DFT results

orthorhombic TaNb3O8 (space group Cmmm) by SevenNet-l3i5 (machine-learned potential) -> heat of formation -2.46 eV atom⁻¹
trigonal Ag2VAlO4 (space group P-3m1), neutral native O interstitial, supercell of 32 atoms by GGA-PBE -> average DOS within approximately ±0.4 eV of the Fermi level 0.228 states/eV per atom, spin polarization around the Fermi energy 70.65 %, total magnetic moment per cell 5.867 μ_B, highest spin magnetic moment among all atomic sites 1.395 μ_B
monoclinic Zn6TeS2Se3(100) surface (space group C2), film 11.9 angstroms in thickness by GGA-PBEsol -> EA 3.85 eV
orthorhombic SnGeO4 (space group Cmmm), Al substituting for Ge, site fraction 1/4 by PBEsol+D3(BJ)-ATM (remark: doubtful) -> total magnetic moment per cell 0.086 μ_B, highest spin magnetic moment among all atomic sites 0.010 μ_B
brannerite CdV2O6(010) surface, film 5.3 angstroms in thickness by GGA-PBEsol -> computed lowest direct bandgap 2.118 eV
CoNiAl2 (space group P21), (100) surface, 9.1 Å film by PET-OMat-S (machine-learned potential) -> surface formation energy 1.82 J/m²
BiSb3Se2Te4 (space group Cm), sheet, 1 layer by PET-MAD-S 1.6+D3(BJ) (machine-learned potential) -> energy of cleavage 0.35 J/m²
Mg3ZnSnSiO8 (space group R3m) by GGA-PBEsol -> one-third of the trace of the high-frequency dielectric tensor 3.748, orientationally averaged refractive index in the long-wavelength limit 1.936, signed birefringence (n_ε − n_ω) -0.035
YHf2Zr (space group Pmm2), W substituting for Hf (next to 6 Hf, 2 Y and 4 Zr), 12.5% W by r²SCAN -> average DOS within approximately ±0.4 eV of the Fermi level 0.955 states/eV per atom
ZrTaIr2Si2 (space group Pmn21), (100) surface, 5.8 Å film by r²SCAN -> average DOS within approximately ±0.2 eV of the Fermi level 0.780 states/eV per atom
cubic CdZn3S4 (space group P-43m), Hg substituting for Zn, site fraction 1/12 by PBE0@PBE -> computed largest eigenvalue gap in the neighborhood of the Fermi level 3.193 eV, computed ε(lowest unoccupied) − ε(highest occupied) 3.193 eV [expt.: Cd0.25Zn0.75S (alloy, P63mc): band gap 3.2 eV (film, optical absorption)]
tetragonal CoNiSi4(110) surface (space group I41/amd), film 3.8 angstroms in thickness by DFT-LDA -> work function φ 4.82 eV
TaWCo6 (space group P4/mmm), neutral Co vacancy (next to 8 Co and 4 Ta), under -3.6% of biaxial strain in the (001) plane, 32-atom cell, from the pure elements by GGA-PBEsol -> formation energy 1.59 eV
ScGe (space group Cmcm), (001) surface, 16.8 Å film by DFT-LDA -> average DOS within approximately ±0.2 eV of the Fermi level 0.542 states/eV per atom
orthorhombic MoB4(110) surface (space group Immm), film 10.1 angstroms in thickness by GGA-PBE -> work function φ 5.03 eV
1T-TiSe2, atomically thin sheet, number of layers: 1 by DFT-LDA (remark: doubtful: it includes the strain energy of another functional's geometry) -> heat of formation -1.07 eV atom⁻¹
monoclinic ZrW2TiC4(010) surface (space group C2/m), film 4.7 angstroms in thickness by GGA-PBE -> work function φ 4.05 eV
TaN, film, in (11-20) orientation,, thickness ~7 Å, W replacing the outermost Ta atoms by DFT-LDA -> computed E_g 0.00 eV
stishovite (SiO2) (space group P42/mnm) by GGA-PBEsol -> V/N 7.9 Å³/atom [expt.: volume 7.75 Å³/atom (diffraction)]
rhombohedral LaAlFe2O6 (space group R32) by r²SCAN -> average DOS within approximately ±0.4 eV of the Fermi level 0.267 states/eV per atom, spin polarization around the Fermi energy -15.83 %, highest spin magnetic moment among all atomic sites 4.051 μ_B
NbN, film, in (11-20) orientation,, thickness ~9 Å, Ta replacing the outermost Nb atoms by DFT-LDA -> average nearest-neighbour interatomic distance 2.128 Å, separation of the outermost nuclei along the surface normal 7.109 Å, distance from a substituted site to the nearest host atom in the film 2.029 Å
orthorhombic KYCdAs2 (space group Cmc21) by GGA-PBEsol -> CBM effective mass 0.34 m₀
LiOH, neutral O vacancy in a sheet, 24 atoms per supercell, pure elements as reference by GGA-PBE -> formation energy 4.08 eV
hexagonal Si4C3Ge (space group P63mc), neutral Si vacancy (site 1 of 2), 32 atoms per supercell, pure elements as reference by PET-OMat-S (machine-learned potential) -> formation energy 3.79 eV